DFT results

crystal & space group & case & measured & functional & remark & result \\
\hline
monoclinic InGaS$_3$ & Cc & - & InGaS3 (P61): band gap 2.73 eV (imaging spectroscopic ellipsometry) & hybrid DFT (HSE06) & - & theoretical energy gap 2.4 eV \\
orthorhombic BaTa$_5$Ni$_3$ & Cmme & - & - & DFT (r2SCAN) & - & formation energy per atom 0.2 eV/atom \\
cubic Mg$_3$Co$_2$ & P4$_1$32 & double counting: fixed, bands: pbesol, kelvin: 600 & - & PBEsol+DMFT at 600 K with a fixed double counting, paramagnetic & - & paramagnetic DMFT band gap 0.0 eV; m*/m$_{band}$ (DMFT) 1.94; Sommerfeld parameter γ per f.u. in dynamical mean-field theory (DMFT) 37.9 mJ/(mol K²); maximum single-axis long-lived local moment of the paramagnetic phase from DMFT 0.61 Bohr magnetons; maximum DMFT instantaneous local moment √⟨m_z²⟩ 1.46 Bohr magnetons \\
tetragonal GaTiPN$_4$ & I-4 & - & - & DFT (r2SCAN) & - & G-modulus 65 GPa; Young's modulus E 171 GPa \\
monoclinic Pd$_2$Au$_2$MoTe$_5$ & C2/m & - & - & r²SCAN+rVV10 & - & net spin moment 0.0 μB per atom \\
orthorhombic Ca$_3$CuO$_4$ & Pmmm & - & - & DFT (r2SCAN) & - & K$_0$ 122 GPa \\
Y3Rh2Sb3 & R3m & - & - & DFT (r2SCAN) & - & ρ 7.33 g/cm^3; cohesive energy 5.00 eV/atom; electronic density of states at the Fermi level N(E$_F$) 0.557 per eV per atom \\
orthorhombic Cs$_2$TiS$_3$ (221) & Cmcm & - & - & r²SCAN+rVV10 & - & E$_{surf}$ 0.3 J/m² \\
tetragonal Co$_2$SnBr$_6$ (114) & I4mm & - & - & r²SCAN+rVV10 & perhaps lowered by a distortion & E$_{surf}$ 0.3 J/m² \\
triclinic Y$_2$BiNiO$_6$ & P1 & - & - & r²SCAN+U+rVV10 & - & atomic volume 14 A^3/atom \\
V9InSn2 & P42/mmc & u: 4.5, double counting: fixed, bands: pbesol, kelvin: 600 & - & PBEsol+DMFT at 600 K with U = 4.5 eV and a fixed double counting & - & magnetic-ion character at the poorer band edge in DMFT, set to 0 if gapless or if a wide band determines the gap 0.00 % \\
monoclinic MoO$_2$(SeO$_3$) & P2$_1$/c & - & - & r²SCAN+rVV10 & - & atomic volume 15 A^3/atom \\
triclinic Rb$_2$SrBeH$_6$ & P1 & - & - & DFT (r2SCAN) & - & theoretical direct band gap 3.42 eV \\
monoclinic Ba$_2$SrFeN$_3$ & P2$_1$/m & - & - & DFT (r2SCAN) & - & maximum local moment m$_{max}$ 1.70 Bohr magnetons; μ_0M_s 0.00 T; min(E$_{non}$-FM) − E$_{FM}$ -48 meV per magnetic atom \\
tetragonal LuCr$_2$Zn$_4$ & I4/mmm & - & - & DFT (r2SCAN) & - & atomic volume 16 A^3/atom \\
tetragonal Mn$_4$FeSiB$_2$ & I4/mcm & - & saturation moment per atom 0.8759 μB (polycrystal, 5 K, SQUID magnetometry) & DFT (r2SCAN) & - & net spin moment 1.4 μB per atom \\
orthorhombic Co$_6$B & Pbcm & - & - & DFT (r2SCAN) & - & theoretical energy gap 0.0 eV \\
monoclinic CuMn(CO$_3$)$_2$ & P2$_1$/c & - & - & r²SCAN+U & - & G-modulus 46 GPa; Young's modulus E 121 GPa \\
orthorhombic SrZr$_2$O$_5$ & Cmme & - & - & DFT (r2SCAN) & - & net spin moment 0.0 μB per atom \\
AlTiNS2 & Pm & - & - & r²SCAN+rVV10 & the magnetic order is undecided & maximum local moment m$_{max}$ 0.20 Bohr magnetons; μ_0M_s 0.00 T; magnitude of the spin polarisation of the Fermi-level density of states 7 %; min(E$_{non}$-FM) − E$_{FM}$ 2 meV per magnetic atom \\
monoclinic magnesium metavanadate & C2/m & - & formation enthalpy -2208.3 kJ/mol (298 K) & r²SCAN+rVV10 & - & formation energy per atom -2.7 eV/atom \\
trigonal Li$_4$Pt$_9$H$_{27}$ & P-3m1 & - & - & DFT (r2SCAN) & - & ρ 8.23 g/cm^3; E$_{compound}$ − E$_{competing}$ phases 5 meV atom⁻¹; cohesive energy 3.20 eV/atom; electronic density of states at the Fermi level N(E$_F$) 0.11 per eV per atom \\
monoclinic CrGeI$_4$ & P2/m & - & - & r²SCAN+rVV10 & the magnetic order is undecided & net spin moment 0.0 μB per atom \\
orthorhombic ordered K$_{0.75}$Li$_{0.25}$Ge & Pnma & - & - & hybrid DFT (HSE06) & - & theoretical energy gap 1.7 eV \\
monoclinic MgBe$_2$H$_6$ & P2$_1$/c & - & - & DFT (r2SCAN) & - & ρ 0.91 g/cm^3; E$_{compound}$ − E$_{competing}$ phases 45 meV atom⁻¹; cohesive energy 2.70 eV/atom \\
rhombohedral Ba$_4$Mo$_2$TcO$_{12}$ & R-3m & bands: r2scan, kelvin: 600 & - & r²SCAN+DMFT on the frontier bands at 600 K & - & single-axis instantaneous local moment (frontier-band DMFT) 2.98 Bohr magnetons \\
monoclinic Cu$_2$CdSiSeS$_3$ & Cm & - & - & DFT (r2SCAN) & - & G-modulus 30 GPa; Young's modulus E 79 GPa \\
Zn2AuSbO6 & P21/c & - & - & r²SCAN+rVV10 & - & theoretical energy gap 2.0 eV \\
hexagonal MnCoGe$_2$ & P6/mmm & - & - & DFT (r2SCAN) & - & atomic volume 14 A^3/atom \\
trigonal copper(II) selenide & P-3m1 & - & CuSe (P63/mmc): cohesive energy 603 kJ/mol (heats of formation); CuSe (klockmannite (α), P63/mmc): density 5.99 g/cm³ & r²SCAN+rVV10 & - & ρ 5.97 g/cm^3; cohesive energy 3.57 eV/atom; electronic density of states at the Fermi level N(E$_F$) 0.50 per eV per atom \\
monoclinic La$_3$Y$_2$Si$_5$ & C2/c & - & - & DFT (r2SCAN) & - & theoretical energy gap 0.0 eV \\
triclinic Bi$_2$CuInO$_6$ & P-1 & - & - & r²SCAN+rVV10 & - & theoretical direct band gap 0.79 eV \\